DFT results

When Ba2CdBiAs (Cmc21) is calculated with PBE0, the calculated E_g is 0.95 eV.

When CuPd2Pt (Cmmm) is calculated with HISS, the calculated E_g is 0.00 eV.

When ZrSc4Ag (P4/mmm) (at the lattice parameters of MgSc4Zr) is calculated with DFT (r2SCAN), the calculated E_g is 0.00 eV.

When Zn2Si (Immm) is calculated with HISS, the calculated E_g is 0.00 eV.

When PdRaBr6 (R-3m) is calculated with B3LYP+SOC, the calculated E_g is 1.30 eV.

When AuPd2 (I4/mmm) is calculated with rSCAN, the calculated E_g is 0.00 eV.

We ran hybrid DFT (HSE06) on RhTa4 (I4/m) and found that its calculated E_g is 0.00 eV.

We ran HISS+SOC on Zn3Ca2SrBa6 (Cmm2) and found that its calculated E_g is 0.00 eV.

As measured, Sr3Ti2O7 (I4/mmm) has an optical gap of 3.22 eV (taken as an indirect gap, at an unstated temperature, by photocurrent spectroscopy). When Ruddlesden–Popper Sr3Ti2O7 (I4/mmm) is calculated with GW (G0W0 from r2SCAN), the calculated E_g is 3.73 eV.

We ran rVV10 on ordered NaGaS0.5Te1.5 (P3m1) and found that its calculated E_g is 0.00 eV.

When B2Al4Sb5As (P3m1) is calculated with hybrid DFT (HSE06), the calculated E_g is 0.41 eV.

When ZnCdMgSeS2 (C2) is calculated with optB88-vdW, the calculated E_g is 1.61 eV.

We ran DFT (LDA) on HfPt4Se9Te (P3m1) and found that its calculated E_g is 0.00 eV.

We ran hybrid DFT (HSE06) on ordered Cs0.5K1.5S (P-4m2) and found that its calculated E_g is 2.91 eV.

When ordered ZnS0.5Se0.25Te0.25 (P4mm) is calculated with SCAN+rVV10 (remark: doubtful: the cell isn't fully relaxed), the calculated E_g is 0.00 eV.

We ran GW (G0W0 from r2SCAN) on ordered Cs0.5K0.5MgSb0.25As0.75 (I4mm) and found that its calculated E_g is 1.93 eV.

Experiment gives GaP0.25As0.75 (alloy, F-43m) a band gap of 1.72 eV (film, photoluminescence). We ran hybrid DFT (HSE06) on ordered GaP0.25As0.75 (Pm) and found that its calculated E_g is 1.58 eV.

When PtSnZrS6 (P3m1) is calculated with DFT (r2SCAN), the calculated E_g is 0.86 eV.

We ran hybrid DFT (HSE06) on WAu5 (P2/m) and found that its calculated E_g is 0.00 eV.

We ran HSEsol on Sc3GaAlN5 (R3m) (-1.5% uniaxial strain along [0001]) and found that its calculated E_g is 3.53 eV.

When PbRhTiLi (F-43m) (pressure: 5 GPa) is calculated with r2SCAN+rVV10, the calculated E_g is 1.24 eV.

We ran hybrid DFT (HSE06) on ordered Zr0.5Ti0.5Si (Pmc2_1) and found that its calculated E_g is 0.00 eV.

When Zr3S2Se4 (P-3m1) is calculated with HISS, the calculated E_g is 1.26 eV.

We ran DD-PBE0 on InAgSe2O8 (C2/m) and found that its calculated E_g is 4.18 eV.